At the DFT-PBEsol level, Al3 Ti1 Zr4 [Fmmm] shows a computed band gap of 0.00 eV.
According to DFT-r2SCAN, Mn5 Ta4 V1 [P4/mmm] has a computed band gap of 0.00 eV.
According to DFT-HSE06, a (110) thin film of Nb4 Pt1 Ta5 (thickness ≈ 9 Å, indexed as {110} in the underlying cubic cell, V substituted for the outermost Nb) has a computed band gap of 0.00 eV.
At the r2SCAN+SOC level, Au1 Ba2 (110) [Fd-3m] (thickness t = 11.6 Å) shows a computed band gap of 0.00 eV.
At the TM level, a sheet of Nb2CSSe [P3m1] (1 layer) shows a computed band gap of 0.00 eV.
According to DFT-PBEsol, Co1 Ir1 Rh1 Ru2 [C2/c] has a computed band gap of 0.00 eV.
According to DFT-HSE06, a (11-20) thin film of Ir1 K1 S2 (~11 Å thick, indexed on the ordered crystal's axes, outermost K replaced by Ag) has a computed band gap of 1.40 eV.
According to DFT-HSE06, La3 N1 Se1 Te1 (010) [P21/m] (thickness t = 6.3 Å) has a computed band gap of 0.00 eV.
According to DFT-r2SCAN, Cu3 Ni1 (001) [Pmmn] (thickness t = 12.9 Å) has a computed band gap of 0.00 eV. In the lab, bulk Cu0.75Ni0.25 (alloy, Fm-3m) shows a band gap of 0 eV (metallic, no gap).
At the DFT-HSE06 level, TiSi2-type RuAl2 shows a computed band gap of 0.61 eV. When it is measured, the band gap is 0.3 eV (polycrystal, 95% dense, Arrhenius fit of resistivity above 500 K).
At the DFT-HSE06 level, LaAg2Al2 [Fmmm] shows a computed band gap of 0.00 eV.
At the DFT-r2SCAN level, Pb4 S1 Se4 Sn1 (100) [C2/m] (thickness t = 12.3 Å) shows a computed band gap of 1.06 eV.
At the DFT-PBEsol level, the (111) surface of Fr2TaCl6 [Fm-3m] (12.0 Å film) shows a computed band gap of 0.00 eV.
According to HSEsol, Co1 Ni3 Pt1 (11-20) [R3m] (thickness t = 5.1 Å) has a computed band gap of 0.00 eV.
According to HISS, NaDySe2 [R-3m] (remark: doubtful: the run may have ended in a false, metastable or unconverged electronic or spin state) has a computed band gap of 0.00 eV.
At the DFT-HSE06 level, Au1 Ba2 N1 (11-20) [R-3m] (thickness t = 14.0 Å) shows a computed band gap of 1.09 eV.
At the DFT-PBEsol level, the (110) surface of MgIrRhAl [F-43m] (6.4 Å film) shows a computed band gap of 0.00 eV.
At the MS1 level, Heusler NbNi2Ga (110) (thickness t = 6.3 Å) shows a computed band gap of 0.00 eV. In experiments on bulk NbNi2Ga (Fm-3m), the band gap is 0 eV (a metal, no gap).
According to vdW-DF-cx, P6 Sc5 Zr1 (010) [C2/m] (thickness t = 5.6 Å) has a computed band gap of 0.00 eV.
According to DFT-PBEsol, Ba1 Bi1 Li1 [P4/nmm] (remark: doubtful: the gap is so narrow that the bands may be crossed or inverted) has a computed band gap of 0.11 eV.
According to DFT-HSE06, the (11-20) surface of LaPd2Ga [R-3m] (8.8 Å film) has a computed band gap of 0.00 eV.
At the MS-PBEl level, Al5 Ni1 Sc1 [P4/mmm] shows a computed band gap of 0.00 eV.
At the HSE12s level, a (110) film of Ta3Ag2 (about 7 Å thick, with Cd for the outermost Ag) shows a computed band gap of 0.00 eV.
At the r2SCAN+SOC level, Al2 Ir1 Rh1 (110) [Fm-3m] (thickness t = 4.2 Å) shows a computed band gap of 0.00 eV.
According to AM05, Bi1 Li1 Sr1 [P4/nmm] has a computed band gap of 0.67 eV.
At the DFT-HSE06 level, Ru2 W1 Zn1 [P4/mmm] shows a computed band gap of 0.00 eV.
At the optB86b-vdW level, Nb1 Ru5 (100) [Cmmm] (thickness t = 3.8 Å) shows a computed band gap of 0.00 eV.
According to r2SCAN+D4, LiCdInTeSe2 [P1] has a computed band gap of 1.62 eV.
According to DFT-HSE06, the (0001) surface of Sc3Zr [P63/mmc] (7.6 Å film) has a computed band gap of 0.00 eV.
At the DFT-HSE06 level, a 2D sheet of Co1 Pt1 Se4 [P2/m] (2 layers thick) shows a computed band gap of 0.00 eV.
According to sX-LDA, a sheet of AsP5 [Cm] (3 layers) has a computed band gap of 0.79 eV.
At the DFT-r2SCAN level, Mg1 Pb2 Se5 Sn2 (010) [Imm2] (thickness t = 12.0 Å) shows a computed band gap of 0.97 eV.